Simulation summary

Crystal; Symmetry; Case; Method; Remark; Result; observed
berndtite (stannic sulfide); P-3m1; P = 3 GPa; GW (G0W0@PBE); -; theoretical smallest direct gap 2.377 eV; SnS2 (CdI2 type, P-3m1) at ambient pressure: smallest direct gap = 2.88 eV (single crystal, forbidden direct transitions, optical absorption)
MnN; P63mc; -; DFT-r2SCAN; -; net spin moment 1.1 μB per atom; -
orthorhombic Na₂PtO₂; Immm; -; DFT-PBE; -; maximum first-shell bond length around oxygen 2.069 Å; -
orthorhombic ordered Zr₀.₂Ti₀.₈N; Immm; -; GFN1-xTB (tight binding); -; cell volume per atom 9 A^3/atom; -
8H-carborundum; P6₃mc; under biaxial strain of +1.5% in the (0001) plane; HSE06@PBE; -; theoretical smallest direct gap 3.886 eV; unstrained SiC (cubic, F-43m): smallest direct gap = 6.0 eV (300 K)
hexagonal HfV₄C₃; P6₃/mmc; under uniaxial strain of +1% in the [0001] direction; DFT-r2SCAN; -; "length of lattice vector a 2.936 Å; lattice parameter c 24.09 Å; density 7.723 g/cm3; average nearest-neighbor distance 2.152 Å; minimum first-shell coordination distance d_min of C 2.002 Å; maximum first-shell bond length around carbon 2.097 Å"; -
triclinic silicon(IV) oxide (SiO₂); P1; under biaxial strain of -1% in the (001) plane; non-SCC DFTB (tight binding); -; cell volume per atom 16 A^3/atom; unstrained SiO2 (P1): volume = 14.74 Å³/atom (diffraction)
hexagonal YAgGe; P-62m; -; PET-MAD-S 1.6 (machine-learned potential); -; "G_Hill 49.20 GPa; polycrystalline Young's modulus (Hill) 123.4 GPa; second-order elastic constant C11 139.6 GPa; second-order elastic constant C12 44.09 GPa; second-order elastic constant C13 60.84 GPa; second-order elastic constant C33 145.0 GPa"; -
rhombohedral Ti₃V₂CN₄; R3m; -; PET-MAD-S 1.6 (machine-learned potential); -; "G_Hill 150.9 GPa; polycrystalline Young's modulus (Hill) 381.0 GPa; second-order elastic constant C11 456.1 GPa; second-order elastic constant C12 156.6 GPa; second-order elastic constant C13 192.5 GPa; second-order elastic constant C33 412.3 GPa"; -
cubic CoAl₃; Pm-3m; under uniaxial strain of -2.4% in the [111] direction; DFT-PBEsol; -; "length of lattice vector a 3.750 Å; density 4.407 g/cm3; average nearest-neighbor distance 2.624 Å; minimum first-shell coordination distance d_min of Co 2.624 Å; maximum first-shell bond length around cobalt 2.679 Å; strain averaged over the two transverse directions 0.683 %"; -
monoclinic PbCdSe₂; Cm; cell parameters taken from PbZnSe₂; mBJ; -; theoretical E_gap 0.9 eV; -
ScYAlN3; Imm2; -; DFT (LDA); -; direction-averaged hole mass mh (harmonic mean) 0.417 m₀; -
trigonal ordered Sn₀.₁₂₅Si₀.₃₇₅Ge₀.₅; P3m1; -; DFT (LDA); -; "length of lattice vector a 3.967 Å; lattice parameter c 13.14 Å; density 4.576 g/cm3; average nearest-neighbor distance 2.413 Å; minimum first-shell coordination distance d_min of Sn 2.529 Å; maximum first-shell bond length around tin 2.575 Å"; -
rhombohedral ordered Ga₀.₅Al₁.₅O₃; R3; under biaxial strain of +0.8% in the (0001) plane; HSE06@PBE; -; theoretical E_gap 6.1 eV; Ga0.5Al1.5O3 (alloy, R-3c): band gap = 7.88 eV (film, XPS energy-loss onset)
NaCl-type gallium monoarsenide; -; -; DFT (LDA); without LO-TO splitting; highest phonon wavenumber at q = 0 (without LO–TO splitting) 128 cm-1; GaAs (F-43m): highest zone-centre phonon = 269 cm⁻¹ (far-infrared ellipsometry)
CsCl-type CdAg; -; -; DFT-PBEsol; -; "density 10.07 g/cm3; average nearest-neighbor distance 2.868 Å; length of lattice vector a 3.311 Å; average Cd-site bond length (8 nearest neighbors) 2.868 Å"; a = 3.33 Å (β', CsCl type, 298 K)
tetragonal La₂CoTiS₆; P4/mmm; -; MACE-MPA-0 (machine-learned potential); -; wavenumber of the lowest-lying optical phonon at the Brillouin zone centre (negative if imaginary) -160.3 cm-1; -
tetragonal PbTiO3; P4mm; -2.25% uniaxial strain along [001]; DFT-PBE; -; cell volume per atom 14 A^3/atom; unstrained PbTiO3 (P4mm): volume = 12.62 Å³/atom (298 K, diffraction)
monoclinic TaMo₂Cu₂Al₆; Cm; -; DFT-PBE; -; "length of lattice vector a 9.411 Å; b 3.706 Å; lattice parameter c 9.729 Å; density 6.645 g/cm3; average nearest-neighbor distance 2.624 Å; lattice angle β of the conventional cell 102.9 °"; -
monoclinic ordered PtGe₀.₃₇₅Si₀.₆₂₅; Pm; under uniaxial strain of -1% in the [100] direction; DFT-PBE; -; "DOS within ~0.4 eV of EF 0.290 states/eV per atom; energy difference ΔE with respect to the unstrained lattice 0.787 meV per atom; axial stress under uniaxial loading (tensile positive) -1.716 GPa"; -
rhombohedral ordered Cd₀.₄Zn₀.₆Se; R3m; -; DFT-PBEsol; -; theoretical E_gap 0.7 eV; -
In2SeS; P3m1; -; HSE06@PBE; -; theoretical smallest direct gap 1.085 eV; -
ZrSSe; P3m1; -; MACE-MPA-0+D3(BJ) (machine-learned potential); without LO-TO splitting; highest phonon wavenumber at q = 0 (without LO–TO splitting) 302 cm-1; -
monoclinic Li₃Co₂AuO₆; C2/m; -; SevenNet-0 (machine-learned potential); "doubtful: it relaxed to a cell whose proportions differ from the given one's by over 8%; without LO-TO splitting"; highest phonon wavenumber at q = 0 (without LO–TO splitting) 574 cm-1; -
PdNi3; Pmmm; -; DFT-PBE; without LO-TO splitting; highest phonon wavenumber at q = 0 (without LO–TO splitting) 254 cm-1; -
Ca3SiSe; Imma; -3% biaxial strain in the (001) plane; HSE06@PBE; -; theoretical smallest direct gap 0.844 eV; -
SrPbHf2O6; P4/mmm; on the lattice of SrPbTi2O6; DFT-PBEsol; -; "average nearest-neighbor distance 2.111 Å; average Hf-site bond length (6 nearest neighbors) 1.955 Å"; -
hexagonal trilithium nitride (Li₃N); P6/mmm; under biaxial strain of -1.5% in the (10-10) plane; DFT-PBE; -; relative permittivity εr (electronic contribution, averaged over directions) 5.848; -
monoclinic ordered Ge₀.₂₅Si₀.₇₅O₂; C2; -; PET-OMat-S (machine-learned potential); -; "G_Hill 34.33 GPa; polycrystalline Young's modulus (Hill) 60.38 GPa; ν (Hill average) -0.120; longitudinal acoustic velocity (polycrystalline average) 4.910 km s⁻¹; transverse sound velocity vt of the polycrystalline aggregate 3.654 km s⁻¹; θD^el 470.9 K"; -
monoclinic sodium aluminum molybdate (NaAlMo₂O₈); P2; cell parameters taken from AgAlMo₂O₈; HSE06@PBE; -; theoretical smallest direct gap 4.181 eV; unstrained NaAlMo2O8 (monoclinic, C2/c): optical gap = 4.5 eV (ceramic, diffuse reflectance)
orthorhombic yttrium monoaluminate (YAlO₃); Imma; under uniaxial strain of +0.75% in the [001] direction; DFT-PBEsol; -; electron effective mass m* 0.79 m₀; -
willemite-II trisilicon tetranitride; I-43d; +1.5% uniaxial deformation along [111], cell otherwise fixed; GFN1-xTB (tight binding); -; theoretical smallest direct gap 4.798 eV; unstrained Si3N4 (γ, spinel, Fd-3m): band gap = 5.05 eV